With r2SCAN with HSE06 band edges, we obtain for Se on Ge's site in diamond-cubic Ge (Fd-3m) (remark: further charges may be stable) a zero-phonon line (ZPL) for hole capture at q = 0 of 0.50 eV, a reorganisation energy λ for hole capture by a centre of charge 0 of 0.10 eV, an average phonon energy ⟨ħω⟩ for hole trapping at a defect of charge 0 of 22 meV, a lower bound to the Huang-Rhys S factor for hole capture at a centre in charge state 0 of 4.7, a classical energy barrier for hole capture by multiphonon emission at charge 0 of 0.37 eV and an emission peak energy for radiative hole capture in charge state 0 of 0.39 eV.
With r2SCAN+rVV10, we obtain for rhombohedral S2W a cell volume per atom of 18.1 A^3/atom. In experiments on it, the volume is 17.74 Å³/atom (diffraction).
Calculations on a F_O center in orthorhombic-I HfO2 (Pbca) (site 8c at 0.13 0.71 0.37, in the growth that favours it most) with r2SCAN with HSE06 band edges yield a formation energy ΔEf with the Fermi level at the center of the bandgap of -1.52 eV.
Calculations on Er on Ba's site in BaGe2O5 (Cmce) with r2SCAN with HSE06 band edges (remark: further charges may be stable) yield a N_unpaired (excluding 4f, q = +1) of 0.00 and a N_unpaired (excluding 4f, q = 0) of 1.